According to TPSS, Ge1 Mo1 Pd1 (P4/nmm, no. 129) (remark: doubtful: it includes the strain energy of another functional's geometry) has a formation enthalpy of -0.1 eV per atom.

At the HSE06@PBE level, a free-standing 2D crystal of S4 Se2 W3 (biaxial in-plane strain ε = -1.2%) shows a calculated smallest valence-to-conduction band gap at the same k-point of 2.409 eV.

At the PET-OMat-S (machine-learned potential) level, HfSiO₄ (hafnium silicate) (Cmmm, no. 65) shows a lowest optical-branch frequency at the BZ center (negative for an imaginary mode) of 144.8 1/cm.

At the GGA-PBE level, Bi1 Fe3 Ga1 Mn3 (P6̄m2, no. 187) (-3% [0001] uniaxial strain, lateral dimensions fixed) shows a magnetic moment per atom of 1.4 μB/atom.

According to rigid-ion Morse (force field), Ge1 O6 Sn1 Zn2 (R3, no. 146) ((0001) biaxial strain, ε∥ = +2.25%, ε⊥ = 0) has an E_strained − E_unstrained of 14.33 meV per atom and a mean biaxial stress (tension positive) of 9.236 GPa.

In experiments on VPt3 (I4/mmm), the saturation moment per atom is 0.025 μB (4.2 K, high-field magnetization to 150 kOe). According to r2SCAN meta-GGA, D022 VPt₃ (I4/mmm, no. 139) has a magnetic moment per atom of 0.3 μB/atom.

At the GGA-PBEsol level, Mo2 W5 (I4/mmm, no. 139) (biaxial ε∥ = +2.4%, (001) plane) shows an electronic DOS in a window of about ±0.2 eV centered on the Fermi energy of 0.541 states/eV per atom, an E_strained − E_unstrained of 32.34 meV per atom and a mean biaxial stress (tension positive) of 13.24 GPa.

At the SevenNet-0 (machine-learned potential) level, Al1 As2 Ga3 Sb2 (Pmm2, no. 25) shows an incompressibility of 48 GPa.

At the DFT-LDA level, YTaSe4 (C2/c) shows a volume per atom of 23 Å3/atom.

Experiment gives unstrained Ag2 Ba1 Se4 Sn1 (orthorhombic, I222) a band gap of 1.42 eV. At the PBE0 level, Ag2 Ba1 Se4 Sn1 (I222, no. 23) (under uniaxial strain of -3% in the [001] direction) shows a calculated electronic band gap of 1.4 eV.

When Si (phase not stated) is measured, the bulk modulus is 99.2 GPa (single crystal, 77.2 K, from single-crystal elastic constants). According to GGA-PBE, hexagonal diamond silicon has an incompressibility of 89 GPa.

According to PET-MAD-S 1.6 (machine-learned potential), Ga5 N7 Y2 (R3̄m, no. 166) has a lowest optical-branch frequency at the BZ center (negative for an imaginary mode) of -72.02 1/cm.

At the GGA-PBE level, Al1 In1 P1 Sb1 (R3m, no. 160) (biaxial ε∥ = +1.5%, (0001) plane) shows a calculated electronic band gap of 0.0 eV.

According to PET-MAD-S 1.6 (machine-learned potential), CoAl (cobalt aluminide) (P2₁3, no. 198) (biaxial ε∥ = +1.5%, (111) plane) has an E_strained − E_unstrained of 5.196 meV per atom and a mean biaxial stress (tension positive) of 4.641 GPa.

At the PBE0@PBE level, a sheet of ZrSe2 (-1.2% uniaxial strain along a shortest lattice vector) shows a calculated electronic band gap of 1.7 eV.

According to HSE03, CsLiCoF4 (P4/mmm) has a calculated electronic band gap of 0.0 eV.

At the GGA-PBE level, Fe1 Lu1 Ni1 O4 (R3m, no. 160) (biaxial ε∥ = -3%, (0001) plane) shows a volume per atom of 11 Å3/atom.

At the PET-OMat-S (machine-learned potential) level, ThSb₂ (thorium diantimonide) (P4/nmm, no. 129) ((110) biaxial strain, ε∥ = +1.5%, ε⊥ = 0) shows a lowest optical-branch frequency at the BZ center (negative for an imaginary mode) of 44.58 1/cm.

At the MACE-MPA-0 (machine-learned potential) level, selenospinel CuRh₂Se₄ (biaxial ε∥ = +0.8%, (001) plane) shows an E_strained − E_unstrained of 0.999 meV per atom and a mean biaxial stress (tension positive) of 0.976 GPa.

According to PET-OMAD-S (machine-learned potential), Na1 W7 (P4̄m2, no. 115) (biaxial ε∥ = -3%, (110) plane) has an E_strained − E_unstrained of 32.84 meV per atom and a mean biaxial stress (tension positive) of -11.60 GPa.

According to GGA-PBEsol, Al1 C2 Ga1 Y6 (Fm3̄m, no. 225) has an isotropic aggregate VP of 5.952 km/s, a transverse sound velocity vt of the polycrystalline aggregate of 3.699 km/s and a Debye temperature from elastic constants of 430.5 K.

In the lab, Al2SiO5 (sillimanite, Pnma) shows a = 7.488, b = 7.681 Å (single crystal, 298 K, Pbnm setting, single-crystal X-ray diffraction, on the paper's own axes). In the lab, unstrained Al2SiO5 (sillimanite, Pnma) shows a density of 3.24 g/cm³ (specific gravity). According to r2SCAN meta-GGA, sillimanite (Al₂SiO₅) (biaxial ε∥ = -0.8%, (100) plane) has a cell length a of 7.733 angstrom, a unit-cell edge length b of 5.722 angstrom, a unit cell dimension c of 7.437 angstrom, a density of 3.271 g cm⁻³, a mean NN distance of 1.673 angstrom and a distance from aluminum to the closest atom in its first coordination shell of 1.708 angstrom.

According to r2SCAN meta-GGA, H2 Ni2 Th1 (P6/mmm, no. 191) has a lowest optical-branch frequency at the BZ center (negative for an imaginary mode) of 117.2 1/cm.

According to HSE06@PBE, Ga1 In1 S1 Se1 (P3m1, no. 156) (biaxial ε∥ = +4.5%, (0001) plane) (remark: doubtful: a single step from semilocal orbitals may not be sound here) has a calculated electronic band gap of 0.2 eV.